DFT results

Calculations on ScGaAl6N8 (space group C2/m) (+1.5% biaxial strain in the (100) plane) with PBEsol yield a volume of 9.0 Å³ per atom.
With PBE, we obtain for Si3GePd2 (space group F222) a volume of 15.7 Å³ per atom.
With PBE, we obtain for Ta3MnRu4C2 (space group P4/mbm) a volume of 12.9 Å³ per atom.
With PET-OMAD-S+D3(BJ) (machine-learned potential), we obtain for Al2SeS (space group P-6m2) a volume of 21.8 Å³ per atom.
Calculations on Al2AsP (space group P-4m2) (uniaxial strain ε = -0.5% along [110]) with r2SCAN yield a volume of 21.7 Å³ per atom.
Calculations on AgBiSeTe (space group R3m) (-2.4% biaxial strain parallel to (11-20)) with CHGNet 0.3.0 (machine-learned potential) yield a volume of 31.8 Å³ per atom.
With PET-MAD-S 1.6 (machine-learned potential), we obtain for Ti4Co7Ge6 (space group Im-3m) a volume of 12.9 Å³ per atom.
Calculations on Hf4TiC5 (space group Immm) (-0.8% biaxial strain parallel to (100)) with MACE-MPA-0 (machine-learned potential) yield a volume of 12.0 Å³ per atom.
Calculations on cubic barium metatitanate (+0.8% biaxial strain parallel to (001)) with PBE yield a volume of 13.2 Å³ per atom. In the lab, unstrained BaTiO3 (Pm-3m) shows a volume of 12.86 Å³/atom (diffraction).
With SevenNet-l3i5 (machine-learned potential), we obtain for ZrSi3O8 (space group C2/m) a volume of 9.2 Å³ per atom.
With PET-OMat-S (machine-learned potential), we obtain for L12 Fe3Pd a volume of 12.9 Å³ per atom. Measurements on it find a volume of 13.91 Å³/atom (diffraction).
With PBEsol, we obtain for niobium monoarsenide (space group I41md) (-2% biaxial strain parallel to (001)) a volume of 16.8 Å³ per atom. Measurements on unstrained NbAs (I41md) find a volume of 17.39 Å³/atom (diffraction).